Simulation summary

Compound  Space group  System  Functional  Remark  Result  experimental value
Ca2Sn3O8  No. 12  -  an optimally tuned hybrid (PBE-based)  -  optimally tuned short-range exact-exchange fraction 26.5 %; ⟨r²⟩ − ⟨r⟩² of the Wannier function used for tuning 0.97 Å²  -
LaYO3  No. 73  -  HSE06  -  ε_s 16  LaYO3 (Pnma): static permittivity 29 (film, La2O3 and Y2O3 combined 1:1)
CaPtGe2(100) surface  No. 71  -  r²SCAN  -  surface formation energy 1.0 J m⁻²  -
NbAl2  P63/mmc  (0001) surface  r²SCAN  -  surface formation energy 1.6 J m⁻²  -
Mg3MoO6  No. 146  -  G0W0 with spin-orbit coupling  -  theoretical bandgap energy 4.5 eV  -
Ti4GaSi7  No. 119  -  r²SCAN  -  theoretical bandgap energy 0.0 eV  -
ordered Mg0.8Hg0.2S  No. 160  -  HSE06  -  theoretical direct gap E_g^dir 2.28 eV; density ρ 3.26 g/cm3; decomposition energy (negative if stable) 23 meV/atom  -
ordered Mg0.75Hg0.25Se  No. 215  -  r2SCAN+rVV10  -  density ρ 4.58 g/cm3; decomposition energy (negative if stable) 31 meV/atom; cohesive energy of the solid 3.26 eV/atom  -
Hf2GaSb3  No. 115  wavelength: 633, thickness: 10  r2SCAN+rVV10  -  smallest principal value of ħω_p 2.13 eV; ω_p,mid/ω_p,max (principal values) 1; spectral reflectance at 633 nm 44 %; quasi-static Q_LSPR (−ε_1/ε_2) at 633 nm 0.00; lightness L* 72; CIELAB red–green component 2  -
ThRh2Si2  No. 139  -  r²SCAN  -  mean atomic volume 17 Å^3/atom  -
Ba3AgCr4(PO4)8  No. 1  -  r2SCAN+U  -  maximum on-site magnetic moment 1.81 μB; net magnetization 0.13 T; abs(P(E_F)) 100 %; energy of the lowest non-ferromagnetic order relative to the ferromagnetic state 7 meV per magnetic atom  -
AgZnGaS3(010) surface  No. 8  -  r²SCAN  -  surface formation energy 0.4 J m⁻²  -
La2HgSb4  P-4m2  -  r2SCAN+rVV10  -  ΔE_f -0.9 eV/atom  -
Li4Ca2MgSi2N6  C2/m  -  r2SCAN+rVV10  -  ΔE_f -1.2 eV/atom  -
CsCrO3Cl  Pnma  -  r2SCAN+rVV10  -  mean atomic volume 21 Å^3/atom  -
Sr2CaTi3O9(110) surface  No. 123  -  band alignment (HSE06, as a correction to r2SCAN+rVV10)  about 1.5 eV less on a face of like energy; the crystal distorts in a learned potential  OER driving force of photogenerated holes at pH 7 from HSE06 1.92 eV  -
ordered BiSe0.5S2.5(100) surface  No. 63  -  r2SCAN+rVV10  perhaps lowered by a distortion  surface formation energy 0.2 J m⁻²  -
SrCu2O2  No. 141  -  an optimally tuned hybrid (PBE-based)  -  optimally tuned short-range exact-exchange fraction 27.8 %; ⟨r²⟩ − ⟨r⟩² of the Wannier function used for tuning 0.88 Å²  -
kotoite-type Mn3(BO3)2  -  -  HSE06  -  mean atomic volume 10 Å^3/atom  volume 10.44 Å³/atom (diffraction)
Sr2GdTaO6  No. 14  -  HSE06  -  theoretical bandgap energy 5.3 eV  -
double perovskite Sr2LaBiO6  -  -  HSE06  -  ΔE_f -2.4 eV/atom  -
Ca2Ag5Zn5  No. 47  -  r²SCAN  -  ΔE_f -0.2 eV/atom  -
CaScAs  No. 139  -  r²SCAN  -  ΔE_f -1.1 eV/atom  -
Ta3Ga  Cmcm  -  r²SCAN  -  ΔE_f -0.1 eV/atom  -
TlBrCl  No. 42  -  G₀W₀@r2SCAN (with r2SCAN's spin-orbit coupling added)  -  theoretical minimum direct band gap (G0W0+SOC) 4.42 eV; theoretical E_g,dir − E_g (G0W0+SOC) 0.65 eV  -
Zn2TeSe  R3m  Ag on Zn's site  a hydrogen-like model (on r2SCAN+rVV10's band mass)  a hydrogen-like estimate  acceptor level above the VBM 0.06 eV; energy separation between the deepest defect level and the nearest band edge 0.06 eV  -
Ag2Zn2Mo3O12  P1  gap: HSE06, wavelength: 589, thickness: 500  r2SCAN+U with independent particles and HSE06's gap, where absorption reaches 1 per μm  by direct transitions alone, 0.26 eV above the indirect gap  E(α = 1 μm⁻¹) 3.81 eV  -
Ca16MnSn15O48  No. 2  -  r2SCANh  the magnetic order is undecided  magnetization M 0.0 Bohr magnetons per atom  -
BaAuSn3  No. 107  neutral Sn vacancy (VSn)  r²SCAN  -  change in net magnetic moment per vacancy 0.00 μB  -
Bi3InTe6  No. 160  -  HSE06  -  theoretical bandgap energy 0.5 eV  -
Cs24Pr7ScO24  No. 8  -  r2SCAN0  -  density ρ 4.90 g/cm3; decomposition energy (negative if stable) 67 meV/atom  -
Ti4Zn2O(111) surface  No. 12  -  PBEsol  -  workfunction 4.2 eV  -